Calculated properties

hybrid DFT (HSE06) gives the neutral barium vacancy (VBa) in Ba<sub>2</sub>SrReO<sub>6</sub> (R-3) (30 atoms/cell) (remark: doubtful: the moment doesn't fit the electron count, so bands are partly filled on this k-mesh) a calculated widest gap near the Fermi level of 2.912 eV, a calculated gap between filled and empty levels of 0.000 eV, a net spin moment of the cell of 0.500 μB and a largest spin moment on one atom of 0.176 μB. GW (G0W0@HSE06) predicts that sodium at the lithium position (NaLi) (site 2 of 2) in Cs<sub>2</sub>Li<sub>3</sub>GaO<sub>4</sub> (Ibam) (1 in every 12 substituted) has a calculated widest gap near the Fermi level of 6.458 eV and a calculated gap between filled and empty levels of 6.458 eV. In the lab, Cd0.4Zn0.6Te (alloy, zinc blende, F-43m) shows an optical gap of 1.7 eV (film, direct; thermally evaporated, annealed at 400 C in Ar, UV-VIS-NIR spectroscopy). hybrid DFT (HSE06) gives arsenic at the tellurium position (AsTe) (site 4 of 5) in Cd<sub>2</sub>Zn<sub>3</sub>Te<sub>5</sub> (R3m) (1 in every 20 substituted) a calculated widest gap near the Fermi level of 1.664 eV and a calculated gap between filled and empty levels of 0.000 eV. In experiments on undoped La2O3 (P-3m1), the band gap is 6.0 eV. DD-RSH-CAM predicts that silicon at the oxygen position (SiO) (6-fold site) in A-La<sub>2</sub>O<sub>3</sub> (1 in every 18 substituted) (remark: doubtful) has a calculated widest gap near the Fermi level of 1.311 eV. hybrid DFT (HSE06) predicts that a neutral F interstitial in Ag3TiF7 (R3m) (33-atom cell) has a calculated widest gap near the Fermi level of 2.048 eV, a net spin moment of the cell of 1 μB and a largest spin moment on one atom of 0.237 μB. PBEsol0 predicts that Mg<sub>15</sub>ReP<sub>8</sub>N<sub>24</sub> (P1) has a calculated widest gap near the Fermi level of 2.754 eV, a calculated gap between filled and empty levels of 2.754 eV and a largest spin moment on one atom of 1.539 μB. In experiments on undoped YTaO4 (C2/c), the optical gap is 5.0 eV (single crystal, absorption edge from Tauc plots of polarized transmittance). DFT-PBEsol gives Lu substituting for Y in M-YTaO4 (C2/c) (1 in 4) a calculated widest gap near the Fermi level of 4.028 eV and a calculated gap between filled and empty levels of 4.028 eV. GW (G0W0@r2SCAN) predicts that Pb substituting for Al (4-fold site) in Al4TiO8 (C2/m) (1 in 12) (remark: doubtful) has a calculated widest gap near the Fermi level of 1.888 eV. hybrid DFT (HSE06) predicts that the neutral gallium vacancy (VGa) in YGaF<sub>6</sub> (Fm-3m) (32 atoms/cell) has a calculated widest gap near the Fermi level of 7.144 eV, a calculated gap between filled and empty levels of 0.816 eV, a net spin moment of the cell of 3 μB and a largest spin moment on one atom of 0.510 μB. Experiment gives ZnSiAs2 (I-42d) a band gap of 1.74 eV. DD-RSH-CAM+SOC predicts that chalcopyrite ZnSiAs<sub>2</sub> has a calculated widest gap near the Fermi level of 1.688 eV and a calculated gap between filled and empty levels of 1.688 eV. GW (G0W0@PBEsol) gives Ag<sub>2</sub>W<sub>2</sub>O<sub>7</sub> (P-1) a calculated widest gap near the Fermi level of 2.582 eV and a calculated gap between filled and empty levels of 2.582 eV. DD-RSH-CAM gives As substituting for S (5-fold site) in Y2OS2 (P21/c) (1 in 16) (remark: doubtful) a calculated widest gap near the Fermi level of 1.943 eV. optPBE-vdW gives M'-LuTaO<sub>4</sub> (remark: doubtful: this method may have relaxed the cell to another structure than the given one) a calculated widest gap near the Fermi level of 4.244 eV and a calculated gap between filled and empty levels of 4.244 eV. DD-r2SCANH gives CsCaI<sub>3</sub> (R-3c) a calculated widest gap near the Fermi level of 6.281 eV and a calculated gap between filled and empty levels of 6.281 eV. In the lab, NaLa2RuO6 (P21/c) shows an ordered moment of 1.87 μB (monoclinic double perovskite, for Ru, 4 K, neutron powder diffraction). hybrid DFT (HSE06) gives double perovskite NaLa<sub>2</sub>RuO<sub>6</sub> (remark: not the ground state) a calculated widest gap near the Fermi level of 2.479 eV, a calculated gap between filled and empty levels of 2.479 eV and a largest spin moment on one atom of 1.844 μB. hybrid DFT (HSE06) predicts that Mg substituting for In (next to 3 P and 1 Sb) in In3Al3P5Sb (Pm) (1 in 6) (remark: doubtful) has a calculated widest gap near the Fermi level of 0.533 eV. In the lab, LuVO4 (I41/amd) shows a band gap of 3.8 eV (single crystal). revPBE0 predicts that scheelite-type LuVO<sub>4</sub> (I4<sub>1</sub>/a) has a calculated widest gap near the Fermi level of 5.119 eV and a calculated gap between filled and empty levels of 5.119 eV. GW (G0W0@r2SCAN) predicts that sulfur at the oxygen position (SO) (site 3 of 7) in SrHgAs<sub>2</sub>O<sub>7</sub> (P-1) (3.57% S-doped) (remark: doubtful: differences from other cells or methods may come from unequal k-meshes, smearings or other settings) has a calculated widest gap near the Fermi level of 3.291 eV and a calculated gap between filled and empty levels of 3.291 eV. Experiment gives undoped CdSiAs2 (chalcopyrite, I-42d) a band gap of 1.55 eV. r2SCAN+D3(BJ)-ATM predicts that zirconium at the cadmium position (ZrCd) in chalcopyrite CdSiAs<sub>2</sub> (I-42d) (1 in every 8 substituted) has a calculated widest gap near the Fermi level of 0.658 eV and a calculated gap between filled and empty levels of 0.140 eV. hybrid DFT (HSE06) gives a neutral O interstitial in K3CoN6O12 (Fm-3) (44-atom cell) a calculated widest gap near the Fermi level of 4.236 eV and a calculated gap between filled and empty levels of 4.236 eV. DFT (LDA) gives the neutral tellurium vacancy (VTe) (next to 1 Cd and 3 Zn) in CdZn<sub>4</sub>Te<sub>5</sub> (I-4) (30 atoms/cell) a calculated widest gap near the Fermi level of 1.254 eV and a calculated gap between filled and empty levels of 1.254 eV. hybrid DFT (HSE06) gives nickel at the niobium position (NiNb) in tetragonal perovskite KNbO<sub>3</sub> (16.7% Ni-doped) (remark: doubtful) a calculated widest gap near the Fermi level of 1.214 eV. In experiments on undoped WO3 (P21/c), the band gap is 2.7 eV. hybrid DFT (HSE06) gives iron at the tungsten position (FeW) in WO<sub>3</sub> (P-42<sub>1</sub>m) (1 in every 8 substituted) (remark: doubtful) a calculated widest gap near the Fermi level of 0.973 eV. As measured, Zn2SiO4 (willemite, R-3) has a band gap of 5.4 eV. DD-RSH-CAM predicts that Zn<sub>2</sub>SiO<sub>4</sub>-V has a calculated widest gap near the Fermi level of 5.713 eV and a calculated gap between filled and empty levels of 5.713 eV. In experiments on undoped ZnSnO3 (R-3), the band gap is 3.7 eV (powder, optical absorption). r2SCAN0 gives Te substituting for Sn in ilmenite-type ZnSnO3 (R-3) (1 in 8) a calculated widest gap near the Fermi level of 2.918 eV and a calculated gap between filled and empty levels of 2.918 eV. When La2Sn2O7 (Fd-3m) is measured, the band gap is 4.5 eV (pyrochlore). vdW-DF2 gives La2Sn2O7 (Fd-3m) a calculated widest gap near the Fermi level of 2.227 eV and a calculated gap between filled and empty levels of 2.227 eV. HSEsol gives bromine at the sulfur position (BrS) (site 1 of 2) in a sheet of ZrTiSnS<sub>6</sub> (1 in every 24 substituted) a calculated widest gap near the Fermi level of 1.017 eV and a largest spin moment on one atom of 0.205 μB. hybrid DFT (HSE06) predicts that a neutral gold-on-selenium antisite defect (AuSe) in AuGaSe<sub>2</sub> (P4<sub>2</sub>/m) (32 atoms/cell) has a calculated widest gap near the Fermi level of 1.691 eV, a calculated gap between filled and empty levels of 0.488 eV, a net spin moment of the cell of 1 μB and a largest spin moment on one atom of 0.105 μB. hybrid DFT (HSE06) gives phosphorus at the sulfur position (PS) (site 1 of 2) in Pb<sub>5</sub>S<sub>3</sub>Se<sub>2</sub> (C2/m) (1 in every 9 substituted) a calculated widest gap near the Fermi level of 0.557 eV and a calculated gap between filled and empty levels of 0.000 eV. Experimentally, WS1.4Se0.6 (alloy, P63/mmc) has an optical gap of 1.81 eV (1 layer, micro-photoluminescence peak). r2SCAN0 gives W5S7Se3 (Cm) a calculated widest gap near the Fermi level of 2.350 eV and a calculated gap between filled and empty levels of 2.350 eV. hybrid DFT (HSE06) gives a neutral phosphorus-on-gallium antisite defect (PGa) (site 1 of 4) in Ga<sub>8</sub>NP<sub>7</sub> (R3) (32 atoms/cell) a calculated widest gap near the Fermi level of 0.874 eV and a calculated gap between filled and empty levels of 0.874 eV. hybrid DFT (HSE06) gives cobalt at the silver position (CoAg) (site 2 of 3) in Ag<sub>4</sub>SiSe<sub>4</sub> (Cm) (1 in every 16 substituted) a calculated widest gap near the Fermi level of 0.803 eV, a calculated gap between filled and empty levels of 0.803 eV, a net spin moment of the cell of 2 μB and a largest spin moment on one atom of 1.842 μB.